{"formula": "ZrTiC", "sg": "R3m", "xc": "PBEsol", "lattice parameter a [Å]": 3.185, "length of lattice vector c [Å]": 15.09, "D_calc [g/cm³]": 5.678, "average nearest-neighbor distance ⟨dNN⟩ [Å]": 2.167, "minimum nearest-neighbour distance [Å]": 2.106}
{"formula": "Ga4TeSe2S", "sg": "P3m1", "case": "neutral S antisite on the Ga site (S_Ga) (site 3 of 4), 32-atom cell, chemical potentials of the pure elements", "xc": "r²SCAN+D3(BJ)", "remark": "doubtful", "energy of formation [eV]": 2.31}
{"formula": "BP", "case": "ultrathin sheet", "xc": "PBE", "mean 2D Young's modulus [N/m]": 136.6}
{"formula": "Ge5C3", "sg": "P-43m", "xc": "r²SCAN", "Poisson's ratio (Voigt–Reuss–Hill average)": 0.193, "Vickers hardness (empirical model) [GPa]": 16.30, "longitudinal acoustic velocity (polycrystalline average) [km s⁻¹]": 7.020, "S-wave velocity of the polycrystalline material [km s⁻¹]": 4.332, "elastic-constant Debye temperature TD [K]": 584.7}
{"formula": "CdZn3S3Se", "sg": "R3m", "case": "Au replacing Zn (Au_Zn), Au doping level: 16.7%", "xc": "LDA", "calculated largest energy gap near the Fermi level [eV]": 0.610, "calculated E_LUMO − E_HOMO [eV]": 0.000}
{"formula": "MgNi2P", "sg": "Pnma", "case": "(100) surface, 16.0 Å film", "xc": "PBEsol", "workfunction [eV]": 3.51}
{"formula": "B20 AuBe(001) surface", "case": "11.6 Å slab", "xc": "LDA", "workfunction [eV]": 5.05}
{"formula": "ZnSnPAs(010) surface", "sg": "Cc", "case": "12.3 Å slab", "xc": "PBE", "CBM depth below vacuum [eV]": 4.44}
{"formula": "Ga2SeS", "sg": "P-6m2", "case": "Cl substituting for S, 1 in 8", "xc": "r²SCAN+D3(BJ)", "lattice parameter a [Å]": 3.677, "length of lattice vector c [Å]": 15.82, "doped-site bond distance d_avg, averaged over the 3 nearest neighbours [Å]": 2.639, "ΔV/V (per-atom volumes) [%]": 0.469}
{"formula": "AlSb", "sg": "F-43m", "xc": "LDA", "volume [A^3/atom]": 28.4, "experiment": "volume = 28.86 Å³/atom (diffraction)"}
{"formula": "Cd2ZnS2Se(100) surface", "sg": "I-4m2", "case": "6.1 Å slab", "xc": "PBEsol", "ionisation energy [eV]": 5.61}
{"formula": "Nb2AsP(010) surface", "sg": "Pc", "case": "14.5 Å slab", "xc": "PBE", "E_surf [J/m²]": 1.86}
{"formula": "Mo3B2", "sg": "P4/mbm", "xc": "PBE", "formation energy from the elements [eV per atom]": -0.38}
{"formula": "Mg4ZnO5", "sg": "R-3m", "case": "F replacing O (F_O) (site 3 of 3), 1 out of 20", "xc": "PBE+D3", "remark": "doubtful: it includes the strain energy of another functional's geometry", "substitutional energy [eV]": 1.31}
{"formula": "ZnTe(110) surface", "case": "17.3 Å slab", "xc": "PBE0@PBE", "ionisation energy [eV]": 6.02, "experiment": "ionisation energy = 5.75 eV ((110) face)"}
{"formula": "LaTiGe2(001) surface", "sg": "Cmcm", "case": "6.2 Å slab", "xc": "PBE", "electronic density of states near the Fermi level (within about 0.2 eV) [states/eV per atom]": 1.218}